crystal, symmetry, case, functional, remark, result, measured
Mg₂Cu, "P3̄m1, trigonal", -, DFT-PBEsol, -, average volume per atom 18.3 Å3/atom, Mg2Cu (Fddd): volume = 18.22 Å³/atom (diffraction)
Li2O, Pnma, -, DFT-PBEsol, -, electron effective mass 0.80 m_e, -
Zr₂CoSi₃, "P6₃/mmc, hexagonal", -, SevenNet-0 (machine-learned potential), -, K_0 172 GPa, -
Fe₃Pt₂Ni₃, "R3m, rhombohedral", -, DFT-PBEsol, -, calculated E_g 0.00 eV, -
W₂Mo₂S₅Te₃, "P3m1, trigonal", "-2.4% [112̄0] uniaxial strain, lateral dimensions fixed", HSE06+D3(BJ), -, calculated E_g 0.60 eV, -
V₃Cr₃Ge₂, "R32, rhombohedral", "(0001) biaxial strain, ε = +1.6%", DFT (r2SCAN), -, strain perpendicular to the (0001) plane -1.239 %, -
MgTiZn, "P4/nmm, tetragonal", -, DFT-PBEsol, without LO-TO splitting, top zone-centre optical mode 267 cm^-1, -
V₃Pd₇, "C2/m, monoclinic", antiferromagnetic order between adjacent (010) planes, DFT-PBEsol, -, DOS within ~0.4 eV of E_F 1.125 states/eV per atom; maximum spin magnetic moment on a single atom 0.739 μB; energy relative to the ferromagnetically initialized configuration -3.60 meV per V atom, -